Simulation summary

Q: What does GGA-PBE give for LiLaPbP2 [Pmmm, #47]?
A: The volume is 22 Å³ per atom.

Task: estimate the r²SCAN result for Mg2Sb [Fm-3m, #225].
Answer: volume 27 Å³ per atom

Q: What does rev-vdW-DF2 give for hexagonal GST (under biaxial strain of -1% in the (0001) plane)?
A: The volume is 30 Å³ per atom.

Q: What does GGA-PBE give for NaLiC2 [C2/c, #15]?
A: The volume is 15 Å³ per atom.

Q: What does GGA-PBEsol give for SnSi5C6 [Cm, #8] (under biaxial strain of -3.6% in the (001) plane)?
A: The volume is 11 Å³ per atom.

Task: estimate the MACE-MPA-0 (machine-learned potential) result for Pt3PdSi2 [Amm2, #38] (under biaxial strain of +1% in the (010) plane).
Answer: volume 15 Å³ per atom

Task: estimate the GGA-PBEsol result for CaPbSn2O6 [P4/mmm, #123].
Answer: volume 13 Å³ per atom

Q: What does GGA-PBE give for ScAlSb2 [R3m, #160]?
A: The volume is 33 Å³ per atom.

Task: estimate the GFN1-xTB (tight binding) result for AlB3N4 [Pmm2] (at 4.5 GPa).
Answer: volume 10 Å³ per atom

Task: estimate the GGA-PBEsol result for rock-salt silver bromide [Fm-3m, #225] (under biaxial strain of -1% in the (111) plane).
Answer: volume 23 Å³ per atom
Experiment gives unstrained AgBr (Fm-3m) a volume of 24.04 Å³/atom (diffraction).

Task: estimate the r2SCAN+rVV10 result for Au4NBr [P-43m].
Answer: volume 22 Å³ per atom

Task: estimate the DFT-LDA result for CoNiSi2 [P2_1, #4] (uniaxial strain ∥ [001]: +1%).
Answer: volume 11 Å³ per atom

Task: estimate the PET-OMat-S (machine-learned potential) result for HfTaNbN3 [Imm2, #44] (under an applied pressure of 16 GPa).
Answer: volume 11 Å³ per atom

Q: What does GGA-PBE give for ZrNbC2 [R-3m] (-0.75% uniaxial strain along [0001])?
A: The volume is 12 Å³ per atom.

Q: What does r²SCAN give for ScAlN2 [R-3m, #166] (uniaxial strain ∥ [11-20]: +3%)?
A: The volume is 10 Å³ per atom.

Q: What does r²SCAN give for ZrCo6Ge4Si2 [P-6m2]?
A: The volume is 13 Å³ per atom.